GaAs (space group P4/nmm); rev-vdW-DF2 (remark: doubtful: the pseudopotential, basis or grid may have caused an error; without LO-TO splitting); highest optical phonon frequency at Γ: 219 1/cm; vs experiment: GaAs (F-43m): highest zone-centre phonon 268.2 cm⁻¹ (far-infrared ellipsometry)
Ba-Au-Ga compound BaAu2Ga2 (space group I4/mmm, no. 139), +2.25% uniaxial strain along [001], other dimensions held; DFT-r2SCAN (remark: without LO-TO splitting); highest optical phonon frequency at Γ: 159 1/cm
barium silver gallium germanide BaAg2GaGe (space group I-4m2, no. 119); DFT-PBEsol (remark: without LO-TO splitting); highest optical phonon frequency at Γ: 166 1/cm
calcium copper silicide CaCuSi2 (space group P63/mmc, no. 194); MACE-MPA-0 (machine-learned potential) (remark: without LO-TO splitting); highest optical phonon frequency at Γ: 287 1/cm
AgCuSi (space group F-43m); DFT (LDA) (remark: without LO-TO splitting); highest optical phonon frequency at Γ: 302 1/cm
In2GaAl2Sb5 (space group R3m), at 1 GPa; DFT-PBEsol (remark: without LO-TO splitting); highest optical phonon frequency at Γ: 321 1/cm
MgCd4S2Te3 (space group R3m); DFT-PBEsol (remark: without LO-TO splitting); highest optical phonon frequency at Γ: 357 1/cm
L21 TiFe2Sn; DFT (LDA) (remark: without LO-TO splitting); highest optical phonon frequency at Γ: 276 1/cm
V-Ti-W compound VTi2W3 (space group P4/mmm, no. 123); MACE-MPA-0 (machine-learned potential) (remark: without LO-TO splitting); highest optical phonon frequency at Γ: 241 1/cm
cadmium mercury sulfide Cd5Hg3S8 (space group P3m1, no. 156), -2% biaxial strain in the (0001) plane; Stillinger-Weber (force field) (remark: without LO-TO splitting); highest optical phonon frequency at Γ: 388 1/cm
Mo-Ru-Hg compound MoRuHg (space group I4mm, no. 107); PET-OMAD-S (machine-learned potential) (remark: without LO-TO splitting); highest optical phonon frequency at Γ: 228 1/cm
strontium copper phosphide SrCu4P2 (space group R-3m, no. 166), on the lattice of BaCu4P2; DFT-PBEsol (remark: without LO-TO splitting); highest optical phonon frequency at Γ: 269 1/cm
CsRbMg2Bi2 (space group P4mm); DFT (LDA) (remark: without LO-TO splitting); highest optical phonon frequency at Γ: 253 1/cm
cesium magnesium rhodium chloride CsMgRhCl6 (space group P312, no. 149); r²SCAN+D3(BJ) (remark: without LO-TO splitting); highest optical phonon frequency at Γ: 339 1/cm
W-Cu-Ni compound WCu2Ni (space group P4/mmm, no. 123), on the lattice of WRu2Ni; PET-OMat-S (machine-learned potential) (remark: without LO-TO splitting); highest optical phonon frequency at Γ: 189 1/cm
rubidium silver titanium fluoride RbAgTiF6 (space group P312, no. 149); SevenNet-l3i5+D3(BJ) (machine-learned potential) (remark: without LO-TO splitting); highest optical phonon frequency at Γ: 558 1/cm
Ti2CSi MAX phase, +1% biaxial strain in the (0001) plane; PET-MAD-S 1.6 (machine-learned potential) (remark: without LO-TO splitting); highest optical phonon frequency at Γ: 584 1/cm
W4Rh (space group I4/m); DFT-PBEsol (remark: without LO-TO splitting); highest optical phonon frequency at Γ: 195 1/cm
BeAg2GeTe3Se (space group P1, no. 1), -1.5% biaxial strain in the (001) plane; DFT-PBEsol (remark: without LO-TO splitting); highest optical phonon frequency at Γ: 478 1/cm
NiAs-type IrSn, at 6 GPa; optB86b-vdW (remark: without LO-TO splitting); highest optical phonon frequency at Γ: 187 1/cm
cadmium mercury telluride CdHg3Te4 (space group I-42m, no. 121); DFT-r2SCAN (remark: without LO-TO splitting); highest optical phonon frequency at Γ: 146 1/cm
rubidium potassium tin antimonide RbKSn2Sb2 (space group P4mm, no. 99); MACE-MPA-0 (machine-learned potential) (remark: without LO-TO splitting); highest optical phonon frequency at Γ: 98 1/cm
cesium mercury lead selenide Cs2HgPbSe4 (space group I-4, no. 82); SOGGA11 (remark: without LO-TO splitting); highest optical phonon frequency at Γ: 170 1/cm
cesium magnesium hydride Cs2MgH4 (space group I4/mmm, no. 139); DFT-PBEsol (remark: without LO-TO splitting); highest optical phonon frequency at Γ: 1030 1/cm